Simulation summary

Q: What does PBEsol give for F1 H2 In1 (P4/mmm)?
A: The V/N is 15.1 Å³ per atom.

Task: estimate the PBE result for ordered AlP<sub>0.5</sub>As<sub>0.5</sub> (R3m) (+1.2% (0001) biaxial strain).
Answer: V/N 22.6 Å³ per atom

As measured, Mg1 Na1 Sb1 (P4/nmm) has a volume of 27.57 Å³/atom (diffraction).
Q: What does MACE-MPA-0 (machine-learned potential) give for Mg1 Na1 Sb1 (P4/nmm)?
A: The V/N is 27.7 Å³ per atom.

Q: What does PBE give for La1 Ni1 O4 Sr1 (Cmcm)?
A: The V/N is 13.2 Å³ per atom.

Q: What does PBEsol give for Ge2 Pd6 Si1 (P-6) (-3.6% (0001) biaxial strain)?
A: The V/N is 14.4 Å³ per atom.

Q: What does PBE+U give for Mn1 O6 Pd1 Pt2 (Cmmm)?
A: The V/N is 11.7 Å³ per atom.

Q: What does PBEsol give for ordered ZnS<sub>0.4</sub>Se<sub>0.2</sub>Te<sub>0.4</sub> (R3m)?
A: The V/N is 23.2 Å³ per atom.

Q: What does PET-OMat-S (machine-learned potential) give for ordered Hf<sub>0.5</sub>Zr<sub>0.5</sub>O<sub>2</sub> (R-3m)?
A: The V/N is 11.0 Å³ per atom.

Q: What does PBE give for ScGaO3 (P63/mmc) (+2% uniaxial strain along [0001])?
A: The V/N is 11.6 Å³ per atom.

Task: estimate the PBEsol result for Pb2ZrSnO6 (P4mm).
Answer: V/N 14.1 Å³ per atom

Q: What does rigid-ion Morse (force field) give for Co1 Ni1 O6 Ti2 (R3) (remark: not the ground state)?
A: The V/N is 10.5 Å³ per atom.

Q: What does PET-OMAD-S+D3(BJ) (machine-learned potential) give for Cd1 S2 Sn1 (R3m) (under uniaxial strain of -0.75% in the [1-100] direction)?
A: The V/N is 24.7 Å³ per atom.

Q: What does PBEsol give for Pb2ZrTiO6 (I4mm) (-0.8% biaxial strain in the (001) plane)?
A: The V/N is 13.3 Å³ per atom.

Q: What does PBEsol give for Co1 Rh1 (P6<sub>3</sub>/mmc)?
A: The V/N is 12.3 Å³ per atom.

Task: estimate the PBE result for ordered PbZr<sub>0.5</sub>Hf<sub>0.5</sub>O<sub>3</sub> (P4mm) (+0.5% (001) biaxial strain).
Answer: V/N 14.8 Å³ per atom

In experiments on unstrained AuO2F6 (P-1), the volume is 13.06 Å³/atom (diffraction).
Task: estimate the rev-vdW-DF2 result for AuO2F6 (P-1) (+3% biaxial strain in the (001) plane).
Answer: V/N 13.2 Å³ per atom

Task: estimate the optB88-vdW result for ZnGeO2 (C2/m).
Answer: V/N 12.4 Å³ per atom

Task: estimate the PBEsol result for ordered BaZr<sub>0.5</sub>Hf<sub>0.5</sub>O<sub>3</sub> (Fm-3m).
Answer: V/N 14.4 Å³ per atom

Task: estimate the PET-MAD-S 1.6 (machine-learned potential) result for ordered Y<sub>3</sub>Sc<sub>0.5</sub>In<sub>0.5</sub>N<sub>4</sub> (C2/m) (under uniaxial strain of +2.4% in the [001] direction).
Answer: V/N 14.2 Å³ per atom

Q: What does r2SCAN give for C1 N1 Ti2 (Pmm2)?
A: The V/N is 10.3 Å³ per atom.

Task: estimate the LDA result for Al1 Ba1 H1 Si1 (P3m1) (+1% (0001) biaxial strain).
Answer: V/N 20.1 Å³ per atom

Q: What does PBEsol give for Bi1 In1 Ni2 (P4mm)?
A: The V/N is 17.3 Å³ per atom.

Task: estimate the PBEsol result for Sb1 Te1 Th1 (P4/nmm) (-2% (100) biaxial strain).
Answer: V/N 28.4 Å³ per atom

Q: What does SevenNet-l3i5+D3(BJ) (machine-learned potential) give for In2 N1 P1 (Pmc2<sub>1</sub>) (under uniaxial strain of -2% in the [100] direction)?
A: The V/N is 19.8 Å³ per atom.

Measurements on InAs (F-43m) find a volume of 27.79 Å³/atom (diffraction).
Task: estimate the PBE+D3(BJ) result for wurtzite indium(III) arsenide.
Answer: V/N 28.6 Å³ per atom

Task: estimate the LDA result for Ag1 Au1 Ba2 P2 (P-6m2).
Answer: V/N 24.3 Å³ per atom

Q: What does PBEsol give for YSc4N5 (C2/m)?
A: The V/N is 11.8 Å³ per atom.

Q: What does PET-OMAD-S (machine-learned potential) give for Ca1 Ge1 In1 (P-62m)?
A: The V/N is 23.9 Å³ per atom.

Task: estimate the PBE+D3(BJ) result for ordered AgGaSe<sub>1.5</sub>Te<sub>0.5</sub> (P3m1).
Answer: V/N 27.1 Å³ per atom

Task: estimate the LDA result for ordered NaGaSe<sub>1.5</sub>Te<sub>0.5</sub> (P3m1).
Answer: V/N 27.0 Å³ per atom

Task: estimate the PBE result for Ag1 Bi1 Cr1 Mo1 O8 (I-4) (-3% (110) biaxial strain).
Answer: V/N 13.3 Å³ per atom

Q: What does LDA give for Mo1 Sb2 (Pnnm)?
A: The V/N is 22.9 Å³ per atom.